[HSE06] Cs2AgBiBr6 (Fm-3m): calculated band gap = 2.2 eV [measured: band gap 1.9 eV (double perovskite)]
[HSE06] MgCdZnS₃ (R3m, rhombohedral), uniaxial strain ε = -1% along [112̄0]: calculated band gap = 2.9 eV
[r2SCAN] RhPtAl₂ (Cmmm, orthorhombic): density of states within about 0.2 eV of the Fermi level = 0.322 states/eV per atom, mean Fermi velocity = 7.217 10⁵ m/s, Drude plasma energy (mean over directions) = 6.442 eV, resistivity times mean free path, ρλ (mean over directions) = 11.06 10⁻¹⁶ Ω m², energy relative to the I4/mmm structure = 13.67 meV/atom
[CHGNet 0.3.0 (machine-learned potential)] fluorite-type CoSi₂ (Fm3̄m, cubic), (110) in-plane biaxial strain of +2%: energy relative to the unstrained cell = 4.388 meV/atom, mean in-plane stress, positive in tension = 2.925 GPa
[r2SCAN] Ta₂NbGeSi₅ (C2, monoclinic): electron-phonon coupling constant λ = 0.416, electrons' mean free path at 300 K = 7.321 nm
[PET-OMat-S (machine-learned potential)] Si₃GeSn₂ (P3m1, trigonal): shear modulus (Hill average) = 37.79 GPa, Young's modulus (Hill average) = 92.80 GPa, elastic constant C11 = 111.7 GPa, elastic constant C12 = 32.52 GPa, elastic constant C13 = 25.13 GPa, elastic constant C33 = 122.3 GPa
[r2SCAN] NbNi3 (Pmmn), +2% uniaxial strain along [010], other dimensions held: mean distance to the nearest neighbour = 2.524 Å, shortest distance from Ni to its first shell of neighbours = 2.510 Å, longest distance from Ni to its first shell of neighbours = 2.698 Å
[r2SCAN] CuAl (P6/mmm): volume = 15 Å³ per atom [measured: CuAl (C2/m): volume 14.03 Å³/atom (diffraction)]